First-principles data

PBE+D3(BJ) run on AuBiAsCl in R3m, rhombohedral finished: calculated band gap E_g = 0.00 eV
HSE06@PBE run on 4H-PbI2 in P63mc, sheet, 1 layer finished: calculated band gap E_g = 3.29 eV [measured: PbI2 (P63mc): optical gap = 2.58 eV (nanostructure, 3 layers, 3 nm, 4 K, exciton photoluminescence peak wavelength)]
GGA-PBEsol run on zinc-blende GaAs in F-43m, (110) surface, 16.1 Å film (remark: doubtful) finished: calculated band gap E_g = 0.83 eV [measured: bulk GaAs (zincblende, F-43m): band gap = 1.43 eV]
WC run on RbNaS3 in Cmc21 finished: calculated band gap E_g = 1.19 eV
GGA-PBE run on Cu3TaSe3S in R3m, rhombohedral finished: calculated band gap E_g = 1.64 eV
r²SCAN run on HgSiN2(11-20) in P3m1, trigonal, thickness t = 4.7 Å (remark: doubtful: the cells may differ in a second way, such as a distortion that only some of them made, so their differences needn't come from the stated change) finished: calculated band gap E_g = 0.67 eV
HSE06@PBE run on LiBeAs in P4/nmm, (100) surface, 9.4 Å film finished: calculated band gap E_g = 1.72 eV
r²SCAN run on ScY2AlO6 in P-6m2 finished: calculated band gap E_g = 3.63 eV